crystal & symmetry & case & lab value & method & remark & result \\
\hline
Y2Ge2O7 & P4_32_12, no. 96 & - & volume = 13.01 Å³/atom (295 K, diffraction) & r²SCAN+rVV10 & - & average volume per atom 13.0 Å³ per atom \\
GaCaB3O7 & Cmme, no. 67 & - & - & DD-r²SCANH with spin-orbit coupling & - & DD-r2SCANH minimum direct gap minus fundamental gap 0.18 eV \\
Li2MgCdBi2 intermetallic & P-4m2, no. 115 & - & - & r²SCAN+rVV10 & - & magnetic moment 0.00 μ_B/atom \\
Lu2CdS4 & Fd-3m & gap: HSE06, wavelength: 400, thickness: 500 & - & r²SCAN+rVV10 with independent particles and HSE06's gap, where absorption reaches 1 per μm & 0.32 eV above the gap & optical absorption edge taken at α = 1 μm⁻¹ 2.44 eV \\
copper zirconium selenide (Cu4ZrSe4) & P-43m, no. 215 & - & - & HSE & - & calculated minimum direct band gap 2.53 eV; theoretical density 5.71 g/cc; formation energy ΔEcp relative to the most competing phases 12 meV/atom \\
Cs3AsTe3 & P2_1/m, no. 11 & - & - & r²SCAN+rVV10 & - & magnetic moment 0.00 μ_B/atom \\
ordered Sn0.5Ge0.5Se & R3m, no. 160 & - & - & r²SCAN+rVV10 & - & ΔHf -0.32 eV/atom \\
zinc scandium gallium sulfide (ZnScGaS4) & I-4, no. 82 & - & - & r²SCAN & - & G-modulus 18 GPa; Young's modulus 47 GPa \\
LiScAu6 & Fm-3m & (110) surface & - & r²SCAN & - & electron work function 4.71 eV \\
TlBiO2 & Pm & - & - & HSE06 with spin-orbit coupling & - & linear spin-splitting coefficient at the conduction band minimum (HSE06) 1.90 eV Å; HSE06 overall share of conduction-band-edge spins along a single axis 74 %; direct–fundamental bandgap difference ΔEg in HSE06 with SOC 0.02 eV; overall uniaxial spin fraction at the valence band maximum in HSE06 70 %; valence-band-edge valley splitting calculated with HSE06 0.000 meV; HSE06 Rashba fraction of the CBM spin texture 38 % \\
tin germanide (Sn17Ge2) & P1, no. 1 & - & - & r²SCAN & - & magnetic moment 0.00 μ_B/atom \\
(331) half-Heusler ZnLiP surface & - & - & - & r²SCAN & - & γ_surf 0.68 J m-2 \\
copper zinc indium sulfide (Cu2ZnIn2S5) & Cm, no. 8 & - & - & Boltzmann equation in r²SCAN & - & Tr(κL)/3 at 300 K from DFT (r2SCAN) and the Boltzmann transport equation 8.17 W/mK; smallest principal value of the lattice thermal conductivity tensor at 300 K from the Boltzmann transport equation with r²SCAN 7.78 W/mK; ratio of maximum to minimum directional lattice thermal conductivity at 300 K from the Boltzmann transport equation with the r2SCAN functional 1.12; mean relative phonon linewidth at 300 K (BTE, r2SCAN) 2.14 %; relative coherence contribution to the lattice thermal conductivity at 300 K (BTE, r2SCAN) 1.65 % \\
strontium titanium oxide (SrTi2O5) & Cmcm, no. 63 & - & - & full matrix elements in PBEsol, on HSE06's bands & - & μh from full matrix elements 13 cm²/Vs \\
Al2Cu2Te3Se & Fmm2, no. 42 & - & - & DD-r²SCANH with spin-orbit coupling & - & DD-r2SCANH minimum direct gap minus fundamental gap 0.08 eV \\
Si19As4 & P3m1, no. 156 & wavelength: 850, thickness: 600, diameter: 5, bias: 1.2, gap: HSE06, bands: hse06 & - & HSE06, with r²SCAN's spin-orbit correction & - & calculated photodiode band gap 1.00 eV \\